hexagonal chromium phosphide (CrP2) (space group P-6m2) was studied in GGA-PBEsol, where its atomic volume equals 14 Å3/atom.
LaY5Al4 (space group P4/mmm) was studied in PET-OMat-S (machine-learned potential), where its atomic volume equals 26 Å3/atom.
Within DFT-LDA, tetragonal In4NPSb2 (space group I-4) is found to have an atomic volume of 26 Å3/atom.
MnGe4 (space group Im-3m) was studied in PET-OMat-S (machine-learned potential), where its atomic volume equals 18 Å3/atom.
Within PET-OMat-S (machine-learned potential), rhombohedral sodium aluminum selenide (NaAlSe2) (space group R-3m) is found to have an atomic volume of 22 Å3/atom. In experiments on NaAlSe2 (C2/c), the volume is 24.88 Å³/atom (diffraction).
Co2NiAl (space group P4/mmm) (at 12 GPa) was studied in revTPSS, where its atomic volume equals 10 Å3/atom.
Within revTPSS, cubic ZrPd2Mg intermetallic (space group Fm-3m) is found to have an atomic volume of 17 Å3/atom.
rhombohedral Ti3Mo2 intermetallic (space group R-3m) ((0001) plane strained biaxially by +2%) was studied in GGA-PBEsol, where its atomic volume equals 16 Å3/atom.
Within r2SCAN meta-GGA, hexagonal MoGeSi (space group P-62m) is found to have an atomic volume of 15 Å3/atom.
Within r²SCAN+SOC, trigonal TaV5 intermetallic (space group P-3m1) is found to have an atomic volume of 14 Å3/atom.
Within SevenNet-l3i5 (machine-learned potential), triclinic manganese niobium vanadium oxide (MnNbVO6) (space group P1) is found to have an atomic volume of 15 Å3/atom.
AlGa2NAs2 (space group Imm2) (+0.75% uniaxial strain along [100]) was studied in SevenNet-l3i5 (machine-learned potential), where its atomic volume equals 19 Å3/atom.